Q: What does r²SCAN give for BaAgAs [P6₃/mmc]?
A: The lattice constant a is 4.626 angstrom, the unit cell dimension c is 9.003 angstrom, the ρ is 6.372 g/cm³, the average nearest-neighbor distance is 2.945 angstrom and the closest atom–atom distance is 2.671 angstrom.
In experiments on it, a = 4.607, c = 8.915 Å (powder XRD).

Task: estimate the GGA-PBE result for N at the C position in Sc₃PbC [P4/mmm] (ε_biaxial = -1.5%, strain plane (001) in the ordered-cell basis, N doping level 25%).
Answer: lattice constant a 4.492 angstrom, unit cell dimension c 4.560 angstrom, average distance from the impurity site to the 6 nearest atoms 2.249 angstrom and change in cell volume per atom -0.509 %